Compound	Symmetry	System	Theory	Remark	Result	measured
3C-silicon carbide	-	-1% uniaxial strain parallel to [110]	revPBE+D3(BJ)	-	harmonic mean of the directional hole effective masses 0.508 m0; total energy per atom referenced to zero strain 1.548 meV/atom; uniaxial stress (+ tensile, − compressive) -4.837 GPa	unstrained SiC (3C, F-43m): hole mass 0.45 m_e
rutile iridium oxide	-	-	DFT (PBEsol)	-	lattice parameter a 4.485 angstrom; c-axis lattice parameter 3.165 angstrom; ρ 11.70 g/cm3; mean nearest-neighbour distance 1.959 angstrom	a = 4.49, c = 3.14 Å (rutile), density 11.7 g/cm³
AgAl₅	P2/m, no. 10	-	DFT (PBEsol)	-	bulk resistivity at room temperature 6.4 uOhm cm	-
NbWC	P4/nmm	-	DFT (PBEsol)	-	formation energy per atom -0.40 eV atom⁻¹	-
α-Ti	P63/mmc	-0.8% biaxial strain in the (0001) plane	GFN1-xTB (tight binding)	without LO-TO splitting	highest-frequency Γ mode without LO–TO splitting 303 cm⁻¹	-
LiH	Fm-3m	-	DFT (PBE)	-	volume per atom 8.1 Å^3/atom	volume 8.16 Å³/atom (diffraction)
A15 niobium-tin	Pm-3n, no. 223	-	r2SCAN meta-GGA	-	formation energy per atom -0.23 eV atom⁻¹	NbSn0.3333 (alloy, Pm-3n): formation enthalpy -21.59 kJ/mol (298 K, Knudsen effusion mass spectrometry at high temperature)
Al4AsP3	P-43m	-	B3LYP	-	calculated bandgap 2.76 eV	-
InBSb₂	P-4m2, no. 115	-	HSE06 hybrid DFT	-	calculated bandgap 0.00 eV	-
AuCuAl₂	P3m1, no. 156	-	DFT (PBEsol)	without LO-TO splitting	highest-frequency Γ mode without LO–TO splitting 340 cm⁻¹	-
pyrite-type nickel diarsenide	-	-	WC	doubtful: it includes the strain energy of another functional's geometry	formation energy per atom -0.22 eV atom⁻¹	-
HGaO₂	Pnnm, no. 58	keeping the HAlO₂ lattice	DFT (PBEsol)	-	mean nearest-neighbour distance 1.373 angstrom; average Ga-site bond length (6 nearest neighbors) 1.933 angstrom	-
TaTiCo₆	P-6m2, no. 187	-	r2SCAN meta-GGA	-	DOS within ~0.2 eV of EF 0.853 states/eV per atom; Voigt–Reuss–Hill shear modulus 126.7 GPa; Young's modulus (Voigt–Reuss–Hill average) 325.9 GPa; elastic modulus C11 425.5 GPa; elastic modulus C12 182.8 GPa; elastic modulus C13 146.1 GPa	-
LiZnP (lithium zinc phosphide)	F-43m, no. 216	-	DFT (PBEsol)	-	Voigt–Reuss–Hill shear modulus 54.98 GPa; Young's modulus (Voigt–Reuss–Hill average) 130.8 GPa; elastic modulus C11 135.3 GPa; elastic modulus C12 37.80 GPa; elastic modulus C44 59.57 GPa	-
ordered Zn₀.₇₅Cd₀.₂₅O	Pm-3m, no. 221	-	PET-OMAD-S (machine-learned potential)	-	Voigt–Reuss–Hill shear modulus 63.78 GPa; Young's modulus (Voigt–Reuss–Hill average) 170.3 GPa; Γ-point frequency of the computational cell's topmost phonon branch 536.1 cm⁻¹; ν (Hill average) 0.336; aggregate compressional wave velocity VP 5.968 km/s; transverse sound velocity vt of the polycrystalline aggregate 2.970 km/s	-
hexagonal lanthanum oxide	P-3m1, no. 164	under 7.5 GPa pressure	PBEsol+D3(BJ)	-	volume per atom 14.8 Å^3/atom	La2O3 (Ia-3) at ambient pressure: volume 18.62 Å³/atom (diffraction)